Compound  Symmetry  Case  Method  Average volume per atom [Å³/atom]  measured
BN  F-43m  at 10 GPa  DFT-PBEsol  6  BN (F-43m) at ambient pressure: volume 5.91 Å³/atom (diffraction)
LiPt  P-6m2  -  DFT-r2SCAN  14  volume 13.62 Å³/atom (diffraction)
L12 Zr3Al  -  at 2 GPa  DFT-PBEsol  20  Zr3Al (Pm-3m) at ambient pressure: volume 21.18 Å³/atom (diffraction)
TaNb  Pm-3m  -  DFT-PBE  18  -
copper  -  +1.5% (001) biaxial strain  DFT-PBE  12  unstrained Cu (Fm-3m): volume 11.81 Å³/atom (diffraction)
CSi3  P-4m2  -  DFT-PBE  15  -
zinc telluride  -  at 2 GPa  PET-OMAD-S (machine-learned potential)  27  ZnTe (F-43m) at ambient pressure: volume 28.08 Å³/atom (diffraction)
NbW  Pm-3m  -  DFT-PBE  17  -
palladium  -  at 8 GPa  AM05  14  Pd (Fm-3m) at ambient pressure: volume 14.71 Å³/atom (diffraction)
hcp elemental cadmium  -  +1.5% (10-10) biaxial strain  PET-OMAD-S (machine-learned potential)  21  unstrained Cd (P63/mmc): volume 21.59 Å³/atom (diffraction)
hcp hafnium metal  -  at 4.5 GPa  PET-OMAD-S (machine-learned potential)  21  Hf (P63/mmc) at ambient pressure: volume 22.35 Å³/atom (diffraction)
Sn3PbSe4  Pm-3m  -  DFT-PBE  28  -
SbGa2AlN4  P-4m2  -  DFT-PBE  13  -
TaNbC2  P-3m1  -  DFT-PBEsol  12  -
kotulskite (palladium monotelluride)  P63/mmc  +0.75% (0001) biaxial strain  PET-MAD-S 1.6 (machine-learned potential)  22  unstrained PdTe (P63/mmc): volume 21.17 Å³/atom (diffraction)
Cs2RbBiCl6  Fm-3m  -  PET-OMat-S+D3(BJ) (machine-learned potential)  38  -